Calculated properties

According to PBEsol, CeYCo$_{6}$B$_{4}$ in P6/mmm (+3% biaxial strain in the (0001) plane) has an average volume per atom of 10.9 Å^3/atom. At the PBEsol level, Pb<sub>5</sub>S<sub>6</sub>Sn<sub>5</sub>Te<sub>4</sub> in No. 8 (+1.2% isotropic strain within the (100) plane) shows an average volume per atom of 28.6 Å^3/atom. At the PBE level, cubic boron nitride (pressure: 6 GPa) shows an average volume per atom of 5.9 Å^3/atom. Experimentally, BN (F-43m) at ambient pressure has a volume of 5.91 Å³/atom (diffraction). At the PBEsol level, γ-silicon nitride in No. 227 (+0.75% isotropic strain within the (001) plane) shows an average volume per atom of 8.4 Å^3/atom. Measurements on unstrained Si3N4 (P63/m) find a volume of 10.42 Å³/atom (diffraction). At the CHGNet 0.3.0 (machine-learned potential) level, lithium zinc nitride (LiZnN) in No. 216 shows an average volume per atom of 10.0 Å^3/atom. Measurements on it find a volume of 9.67 Å³/atom (diffraction). According to PET-OMat-S (machine-learned potential), GaMnPt in No. 194 (-1% [1-100] uniaxial strain) has an average volume per atom of 15.1 Å^3/atom. In the lab, unstrained GaMnPt (P63/mmc) shows a volume of 15.08 Å³/atom (diffraction). According to r2SCAN, cotunnite-type strontium hydride in No. 62 has an average volume per atom of 14.9 Å^3/atom. Measurements on SrH2 (Pnma) find a volume of 14.93 Å³/atom (293 K, diffraction). At the PBE level, hcp zirconium (+1% [0001] uniaxial strain) shows an average volume per atom of 23.5 Å^3/atom. In the lab, unstrained Zr (P63/mmc) shows a volume of 23.28 Å³/atom (diffraction). At the MACE-MPA-0 (machine-learned potential) level, C<sub>3</sub>O<sub>8</sub>Ti in No. 12 shows an average volume per atom of 9.8 Å^3/atom. According to PET-OMAD-S+D3(BJ) (machine-learned potential), ordered CdSe<sub>0.5</sub>Te<sub>0.5</sub> in No. 156 (+2.4% isotropic strain within the (0001) plane) has an average volume per atom of 30.8 Å^3/atom. At the PET-OMAD-S (machine-learned potential) level, AlIn<sub>2</sub>N<sub>6</sub>Sc<sub>3</sub> in No. 12 shows an average volume per atom of 11.2 Å^3/atom. According to PBE, ordered In<sub>0.5</sub>Ga<sub>0.5</sub>N in No. 156 (-1% [0001] uniaxial strain) has an average volume per atom of 13.8 Å^3/atom. At the PBEsol level, palladium antimonide (PdSb) in No. 194 (initially wurtzite) shows an average volume per atom of 24.1 Å^3/atom. At the PET-OMat-S (machine-learned potential) level, Al<sub>4</sub>BGaN<sub>6</sub> in No. 8 (pressure: 3 GPa) shows an average volume per atom of 9.9 Å^3/atom. According to MACE-MPA-0 (machine-learned potential), Co<sub>10</sub>Fe<sub>2</sub>Mn<sub>2</sub>NiPd in No. 139 (+2% isotropic strain within the (001) plane) has an average volume per atom of 11.7 Å^3/atom. At the SevenNet-l3i5 (machine-learned potential) level, Ca3Zr2O7 in I4/mmm shows an average volume per atom of 14.7 Å^3/atom. According to r2SCAN, Na5Cl4Br in R-3m has an average volume per atom of 22.5 Å^3/atom. According to PBE, LaO<sub>7</sub>ScSi<sub>2</sub> in No. 5 (-2% isotropic strain within the (001) plane) has an average volume per atom of 12.8 Å^3/atom. At the PBE level, Al<sub>4</sub>GaIn<sub>2</sub>N<sub>7</sub> in No. 44 shows an average volume per atom of 12.2 Å^3/atom. At the PET-OMat-S (machine-learned potential) level, orthorhombic strontium hafnate in No. 62 (+2.4% isotropic strain within the (001) plane) shows an average volume per atom of 14.3 Å^3/atom. At the PBE level, AsNb<sub>3</sub>P<sub>2</sub> in No. 8 (Cm ordered phase, 50% dissimilar pairs) shows an average volume per atom of 16.7 Å^3/atom. At the PBE level, Ga3Al2P5 in R3m shows an average volume per atom of 20.9 Å^3/atom. According to PBEsol, Co<sub>3</sub>Ni<sub>3</sub>PtW in No. 115 (-2% [110] uniaxial strain) has an average volume per atom of 11.4 Å^3/atom. According to GFN1-xTB (tight binding), CoNi<sub>2</sub>PtSi<sub>4</sub> in No. 11 (-1.6% isotropic strain within the (001) plane) (remark: doubtful: it relaxed to a cell whose proportions differ from the given one's by over 8%) has an average volume per atom of 13.8 Å^3/atom. At the PBE level, Co<sub>6</sub>Ge<sub>3</sub>MgSi<sub>3</sub> in No. 187 (-1.2% isotropic strain within the (0001) plane) shows an average volume per atom of 12.3 Å^3/atom. According to PBE, AgCa in No. 63 has an average volume per atom of 27.4 Å^3/atom. Experiment gives it a volume of 27.22 Å³/atom (diffraction). At the PET-OMat-S (machine-learned potential) level, InN<sub>3</sub>ScY in No. 156 (-0.8% isotropic strain within the (10-10) plane) shows an average volume per atom of 12.9 Å^3/atom. At the SevenNet-0 (machine-learned potential) level, MnO<sub>2</sub>S<sub>2</sub>V in No. 6 (pressure: 8 GPa) (remark: doubtful: it relaxed to a cell whose proportions differ from the given one's by over 8%) shows an average volume per atom of 12.8 Å^3/atom. According to MACE-MPA-0 (machine-learned potential), thallium indium disulfide (TlInS<sub>2</sub>) in No. 166 has an average volume per atom of 24.8 Å^3/atom. Experiment gives it a volume of 23.39 Å³/atom (diffraction). According to EAM (force field), Co<sub>3</sub>TaTi<sub>2</sub> in No. 8 (-1.6% [001] uniaxial strain) has an average volume per atom of 14.1 Å^3/atom. At the MACE-MPA-0 (machine-learned potential) level, Zr7C3N4 in C2/m (-1.6% biaxial strain in the (001) plane) shows an average volume per atom of 12.3 Å^3/atom. According to PBE+U, CdMn<sub>5</sub>O<sub>8</sub> in No. 22 has an average volume per atom of 12.2 Å^3/atom.